Computed values

formula  space group  method  calculated band gap [eV]  lab value
cubic BAs  F-43m  HSE06  1.91  band gap = 1.83 eV (zincblende, single crystal, UV-Vis transmission)